DFT results

D03 WTa3 was studied in the bands' velocities (r²SCAN, with PBEsol's spin-orbit correction), where its plasma frequency (r2SCAN, with any SOC correction) equals 8.16 eV.
Within HSE06, GeSiTe3 (P-1) is found to have a theoretical lowest direct bandgap of 1.99 eV.
Within r2SCAN, NbUC2 (R-3m) is found to have a density ρ of 11.30 g/cc, an energy relative to the most stable decomposition products of -72 meV/atom, an atomization energy per atom of 7.33 eV atom⁻¹ and a N(E_F) of 0.73 per eV per atom.
Within r2SCAN, monoclinic Eu2SiO4 (100) is found to have a surface energy of 0.9 J/m2.
Within r²SCAN+U, rhodonite (MnSiO3) (P-1) (remark: without LO-TO splitting) is found to have a highest-frequency Γ mode without LO–TO splitting of 1130 cm^-1.
chalcopyrite SnMgP2 was studied in r2SCAN, where its phonon thermal conductivity κ_ph in the direction where it is highest, from the Boltzmann equation with r2SCAN at 300 K equals 21.49 W m-1 K-1.
Within r2SCAN, KSi3As3 (Pbam) is found to have a κ_ph,a (300 K, r2SCAN BTE) of 1.27 W m-1 K-1, a r2SCAN lattice thermal conductivity κ_L in the b direction at 300 K from the phonon Boltzmann equation of 0.54 W m-1 K-1, a c-axis lattice thermal conductivity at 300 K from the Boltzmann transport equation with r2SCAN of 5.94 W m-1 K-1, a Λ_50 at 300 K (phonon BTE, r2SCAN) of 16.2 nm, an isotope-pure κ_ph at T = 300 K, averaged over directions (BTE, r2SCAN) of 2.63 W m-1 K-1 and a relative weight of four-phonon processes in the scattering of heat-conducting phonons at 300 K (r2SCAN Boltzmann transport) of 11.2 %.
Bi2SeS2 (R-3m) was studied in r²SCAN+rVV10, where its phonon thermal conductivity κ_ph in the direction where it is highest, from the Boltzmann equation with r2SCAN at 300 K equals 2.94 W m-1 K-1.
Within r2SCAN, LaMn2Ni3 (P6/mmm) is found to have an enthalpy of formation of -0.2 eV atom⁻¹.
Within r2SCAN, Nb2BN (Cmcm) is found to have a relative spread of the superconducting gap over the Fermi surface (r2SCAN, with any SOC correction) of 233 %, a clean-limit λ_L (r2SCAN, SOC-corrected where applicable) of 52 nm, a clean-limit coherence length of 149 nm, a λ⟨ω²⟩ (r2SCAN, with any SOC correction) of 726 meV² and an Allen-Dynes logarithmic average frequency ω_ln (r2SCAN, any SOC correction included) of 24.7 meV.
Within HSE06, FeSi4P4 (P1) is found to have a theoretical lowest direct bandgap of 2.10 eV. As measured, FeSi4P4 (P1) has a smallest direct gap of 1.29 eV (powder, diffuse reflectance).
Within r2SCAN, Ga2Mg3Se6 (C2) is found to have a total magnetic moment per atom of 0.0 μB/atom.